Calculations on Cs2SnF6 [Fm-3m, #225] with SevenNet-l3i5 (machine-learned potential) yield a volume of 22.7 Å³ per atom.
Calculations on AgNaIn2Te4 [I-42m, #121] with r2SCAN yield a volume of 35.9 Å³ per atom.
With PET-MAD-S 1.6+D3(BJ) (machine-learned potential), we obtain for GeS2 [P42/nmc, #137] (uniaxial [001] strain of +2%) a volume of 22.8 Å³ per atom. In the lab, unstrained GeS2 (I-42d) shows a volume of 22.88 Å³/atom (diffraction).
Calculations on Fe8GaP4 [I4/m, #87] with MACE-MPA-0 (machine-learned potential) yield a volume of 11.8 Å³ per atom.